Computed values

We ran r2SCAN meta-GGA on θ-CuAl₂ (I4/mcm) (remark: not checked against measurements) and found that its ballistic conductance per area (across the (001) plane) is 1.10 ×10¹⁵ S/m², its ballistic conductance per area (across the (100) plane) is 0.932 ×10¹⁵ S/m², its ballistic conductance per area (across the (110) plane) is 0.895 ×10¹⁵ S/m², its ballistic conductance per area (across the (101) plane) is 0.978 ×10¹⁵ S/m², its ballistic conductance per area (across the (111) plane) is 0.971 ×10¹⁵ S/m² and its ballistic conductance per area (mean over all planes) is 0.960 ×10¹⁵ S/m².
We ran PBE0-D3(BJ)//ωB97X-D3(BJ) on the gas-phase ion-pair process e⁻ + TaCl₂(NH₂) → TaCl₂⁺ + NH₂⁻ + e⁻ (remark: not checked against measurements; a ground state's spin is unsure) and found that its thermochemical threshold energy at 0 K is 11.55 eV.
When an In atom (bonded to 5 O at 2.09 to 2.17 Å) in amorphous InGaZnO4 of low density (5.24 g/cm³) (defect-free, quenched sample 6) is calculated with HSE06 on r²SCAN geometries (remark: such values missed their lab check, which had only other elements; a learned potential made the glass), the quadrupole coupling C_Q of ¹¹⁵In is -132 MHz.
When the removal of one surface atom as SiCl4(g) on initially clean, siloxane-terminated α-quartz SiO₂(0001) with 2.8 O/nm² replaced by Cl (2 Cl per O) (1.44 nm² surface cell) is calculated with HSE06//r²SCAN+rVV10 (remark: not checked against measurements; a rebuilt layer, which a real surface needn't reach; an upper bound), the removal energy (at the easiest site found, with any ligands taken from the surface) is 0.13 eV.
When the Si vacancy in PdSi (Pnma) is calculated with r2SCAN meta-GGA (remark: this method missed its lab check on diffusion in compounds), the migration barrier (along a) is 1.11 eV, the activation energy of diffusion, formation plus migration (along a, stoichiometric crystal at 300 °C) is 1.92 eV, the migration barrier (along b) is 0.93 eV, the activation energy of diffusion, formation plus migration (along b, stoichiometric crystal at 300 °C) is 1.73 eV, the migration barrier (along c) is 1.11 eV and the activation energy of diffusion, formation plus migration (along c, stoichiometric crystal at 300 °C) is 1.92 eV.
When the reaction HF(g) → F(surface) + 1/2 H2(g) on AlN(101̄0) surface carrying 6.5 adsorbed fluorine atoms per nm², with no adsorbates beforehand (0.93 nm² surface cell) is calculated with HSE06//r²SCAN+rVV10 (remark: not checked against measurements; a rebuilt layer, which a real surface needn't reach), the mean reaction energy (from zero up to this coverage) is -1.35 eV.
We ran ωB97M-V//PBE0-D3(BJ) on the gas-phase reaction GaCl2(NSi2H6) → GaCl2 + NSi2H6 (NSi2H6: disilylamido) (remark: not checked against measurements) and found that its bond dissociation enthalpy at 298 K is 379.6 kJ/mol, its Gibbs energy of reaction at 298 K and 1 bar is 322 kJ/mol, its Gibbs energy of reaction at 500 K and 1 bar is 283 kJ/mol and its Gibbs energy of reaction at 700 K and 1 bar is 245 kJ/mol.
When MoH₂⁻ formation by electron attachment to gas-phase MoH₂F with loss of a neutral fluorine atom is calculated with CCSD(T)//ωB97X-D3(BJ) (remark: not checked against measurements), the thermochemical threshold energy at 0 K is 4.11 eV.
When a Ga atom (neighbours O at 1.84, 1.84, 1.85 and 1.86 Å; nearest metal Ga at 3.09 Å; 4.5 Å from the defect) at an O vacancy holding one H (charge 0; as H on metal; the missing O was bonded to 3 Ga; nearest metals Ga at 1.8 Å, Ga at 2.0 Å, Ga at 2.2 Å, Ga at 3.2 Å and Ga at 3.3 Å) in Ga₂O₃ (amorphous) is calculated with LAK on r²SCAN geometries (remark: not checked against measurements; a learned potential made the glass; the isotropic part lacks core polarization; this form is never the stable one in HSE06), the isotropic ⁶⁹Ga hyperfine coupling is 115 MHz, the principal ⁶⁹Ga hyperfine value (smallest in size) is 111 MHz, the principal ⁶⁹Ga hyperfine value (middle in size) is 111 MHz and the principal ⁶⁹Ga hyperfine value (largest in size) is 121 MHz.
We ran r²SCAN + T-matrix and Boltzmann transport on Fe on Al's site in alpha-Al2O3 (R-3c) (charge +2, 3 unpaired electrons, no free-carrier scattering, 1e20 defects/cm³) (remark: this method missed its lab check on dopants that give free carriers; leaves out scattering by the defect's spin or reorientation) and found that its mean phonon-defect scattering rate from the mass change alone (2 THz) is 0.089 ns⁻¹, its mean phonon-defect scattering rate from the mass change alone (3 THz) is 0.55 ns⁻¹, its mean phonon-defect scattering rate from the mass change alone (4 THz) is 2.4 ns⁻¹, its mean phonon-defect scattering rate from the mass change alone (6 THz) is 39 ns⁻¹, its mean phonon-defect scattering rate from the mass change alone (8 THz) is 73 ns⁻¹ and its mean phonon-defect scattering rate from the mass change alone (12 THz) is 34 ns⁻¹.
When diffusion of the pair of substitutional Cu and a vacancy on N sites in bulk rock-salt TiN is calculated with r2SCAN meta-GGA (remark: not checked against measurements), the migration barrier is 2.92 eV.
When the Mo solute–vacancy exchange jump into a neighboring Ta site of Ta (Im3̄m) (d = 2.86 Å, Δ(x, y, z) = (0.5, 0.5, 0.5) in fractional coordinates) is calculated with r2SCAN meta-GGA (remark: not checked against measurements), the energy barrier is 0.93 eV.
When ZnMe2 adsorbed on a free monolayer of MoS2 (molecular adsorption, coverage 0.72 nm⁻²) is calculated with RPBE-D3//r²SCAN+rVV10 (remark: not checked against measurements), the adsorption energy (negative if bound) is -0.41 eV.
When a vacuum-separated ZrO₂ (011) slab containing 8 cation planes and constructed from the antipolar orthorhombic structure (space group Pbca) (top and bottom surfaces each with 3 H₂O added per 74 Å², Miller indices of the 10.1 × 5.3 × 5.1 Å cell) is calculated with LDA on r²SCAN+rVV10 geometries (remark: not checked against measurements), the energy relative to the bulk monoclinic (P21/c) phase and free H2O at 0 K is 168.1 meV per cation and the energy of the crystal that it was cut from relative to the bulk monoclinic (P21/c) phase is 26.4 meV per cation.
We ran r²SCAN+rVV10 on one CO molecule in amorphous SiBCN containing 8 atomic percent hydrogen (modeled as Si₂₈B₂₄N₅₄C₈H₁₀) (remark: not checked against measurements; the glass is a bond-switching model; for the intact gas, which may also react with the glass; may be too low, as a cell with no path isn't counted; in some cells counted from a lower form of the glass) and found that its barrier to diffusion (highest point of the easiest path through the glass, relative to the lowest site, median over 4 cells) is 1.49 eV and its barrier to diffusion with zero-point energy (highest point of the easiest path through the glass, relative to the lowest site, median over 4 cells) is 1.50 eV.
We ran PBEsol + defect scattering theory on Ru on Si's site in MoSi2 (I4/mmm) (remark: not checked against measurements; only the initial slope, as a whole at.% may add far less) and found that its residual resistivity in the dilute limit (averaged over directions) is 97.9 μΩ cm per at.%.
We ran transition-state theory on r²SCAN+rVV10 on tetrakis(tert-butoxo)hafnium adsorbed on a full inhibitor layer of acetic acid (bound by AcOH → C2H3O2* + ½ H2; 6.7 per nm²) on bare Cu(111) (1.48 nm² cell, gas at 10 Pa) (remark: not checked against measurements; with estimated vibrations) and found that its log10 of the equilibrium fractional coverage by the intact molecule, ignoring reactions (250 °C) is -11.3.
We ran PBEsol on rescaled r²SCAN geometries on an extra F atom in amorphous Ti37Al27C36 (in one cell, at the highest saddle of the easiest endless path, with nearby atoms Al 1.78, Ti 2.06, Al 2.21 Å away, without zero-point energy) (remark: not checked against measurements; for H in metallic glasses such barriers are mostly above the measured ones; a learned potential made the glass) and found that its activation energy of permeation (per atom, from F2 gas) is -2.30 eV.
When gamma-VH₂ (Fm3̄m) is calculated with rev-vdW-DF2, the volume is 6.2 Å³/atom. In the lab, it shows a volume of 6.49 Å³/atom (diffraction).
We ran HSE06 hybrid DFT on a substitutional Mn impurity at the Hf site in monoclinic HfO₂ (net spin moment: 5 μB for charge +2, 4 μB for charge +1) (remark: the spin is unsure; the host also self-traps holes; from an extrapolated curve; such barriers missed their lab check, and real ones can be far lower) and found that its Marcus capture barrier (hole capture at charge +1) is 0.12 eV.
When MgGa₂ (Pbam) (structure optimized with r2SCAN, axes chosen so that b > a > c) is calculated with HSE06 + Boltzmann transport with a constant mean free path (remark: the same calculation in r2SCAN missed its lab check; so anisotropic that a polycrystal's value can lie far from the mean), the apparent carrier density from the size of the mean Hall coefficient at 295 K is 2.50 ×10²² cm⁻³ and the Hall mobility at 295 K per nm of mean free path is 1.42 cm²/(V s).
We ran HSE06 hybrid DFT on near-interfacial V_O defect containing 2 added F atoms, a-HfO₂ on a-In₃GaZn₂O₈ (0.0 angstroms inside the HfO₂ (amorphous) from interface 2) (remark: one site in one model; the glass itself may hold the carrier; this method missed its lab check) and found that its transition level above valence band of amorphous In3GaZn2O8 (+2/0) is 0.64 eV.
When a Zn atom (bonded to 4 O at 1.95 to 2.04 Å) in amorphous In-Ga-Zn oxide (In:Ga:Zn = 3:1:1) (defect-free, quenched sample 4) is calculated with HSE06 on r²SCAN geometries (remark: such values missed their lab check; a learned potential made the glass), the quadrupole coupling C_Q of ⁶⁷Zn is -14.8 MHz.
We ran r²SCAN+rVV10 on a single Ag atom adsorbed on clean GaN(101̄0) and found that its distance to the nearest N atom (at the easiest hop's saddle) is 2.64 Å, its height above the clean surface's outermost atom (at the easiest hop's saddle) is 1.55 Å, its Bader charge (at the easiest hop's saddle) is 0.16 e and its magnitude of its Hirshfeld spin moment (at the easiest hop's saddle) is 0.39 μB.
We ran r2SCAN meta-GGA on polar o-HfO₂ with 3.12% of the cations replaced by Ba and 1.56% of the O sites left vacant as compensation ((111) film, -1% biaxial strain, Hf₃₁BaO₆₃ SQS cell, single domain, axis 1 = long axis, axis 3 ∥ P (fluorite reference)) (remark: not checked against measurements) and found that its elastic constant C11 is 395 GPa, its elastic constant C22 is 385 GPa, its elastic constant C33 is 387 GPa, its elastic constant C23 is 127 GPa, its elastic constant C13 is 118 GPa and its elastic constant C12 is 149 GPa.
We ran ωB97M-V/SMD//B3LYP-D4 on the aqueous cleavage of the Si-O bond of Si(OH)3-OSiH3 (a cluster model of SiO2) by F⁻ (2 further explicit waters, etchant at 1 mol/L, associative path) (remark: this method missed its lab check) and found that its Gibbs energy barrier at 25 °C (largest rise from the reactants or any minimum reached first) is 44.5 kJ/mol, its log10 of the Eyring rate per bond in s⁻¹ (25 °C, 1 mol/L of etchant) is 5.0 and its log10 of the second-order Eyring rate constant per bond in L mol⁻¹ s⁻¹ (25 °C, dilute limit) is 5.6.
When La₃B₂N₄ (Immm) (crystal structure from r²SCAN, cell edges a, b, c in order of increasing length) is calculated with r2SCAN meta-GGA, the mean Fermi velocity is 5.52 ×10⁵ m/s.
We ran r²SCAN+rVV10 on wurtzite AlN containing 33.3 at.% lutetium relative to total cations (zero stress, one Al₃₂Lu₁₆N₄₈ special quasirandom structure (SQS)) and found that its mean Born effective charge of Al (perpendicular to c) is 2.63 e, its mean Born effective charge of Al (along c) is 2.75 e, its mean Born effective charge of Lu (perpendicular to c) is 2.85 e, its mean Born effective charge of Lu (along c) is 3.14 e, its mean Born effective charge of N (perpendicular to c) is -2.70 e and its mean Born effective charge of N (along c) is -2.88 e.
When the third intermediate in the aqueous oxidation of the Ge-Si bond of Ge(OH)2F-SiH3 (a cluster model of SiGe) by HO2⁻ (3 further explicit waters, etchant at 1 mol/L, multistep oxidation; at this point: with the bond broken and nothing in its place) is calculated with B3LYP-D4/C-PCM, the Ge-Si distance (bond to the leaving group) is 5.076 Å.
We ran ωB97M-V/SMD//B3LYP-D4 with no outer waters on the aqueous conversion of [Mo(OH)4(H2O)2] (distorted octahedral, triplet) to [Mo(OH)4(H2O)] (trigonal bipyramidal, triplet) (balanced with H2O(l)) (remark: not checked against measurements) and found that its standard Gibbs energy change at 25 °C is -6.7 kJ/mol.
When the SiH⁻ + NCO channel of dissociative attachment to SiH(NCO) in the gas phase is calculated with r²SCAN-D4//ωB97X-D3(BJ) (remark: not checked against measurements), the thermochemical threshold energy at 0 K is 3.14 eV.
When SiCl₄ adsorbed on the hydroxylated (0001) surface of wurtzite ZnO with 5.6 bridging OH per nm² (coverage 0.92 per nm², reacted: split into SiCl3 (on O) and Cl (on Zn), 1 Si-Cl bond opened) is calculated with ωB97M-V//r²SCAN+rVV10 (remark: not checked against measurements; the slab has an unscreened polarization field; other products may be lower), the reactive adsorption energy from the gas (negative if exothermic) is -3.54 eV.